First-principles data

We ran DFT (r2SCAN) on tetragonal diruthenium trisilicide (P-4c2, no. 116) and found that its V/N is 14 Å³/atom. In the lab, it shows a volume of 13.47 Å³/atom (diffraction).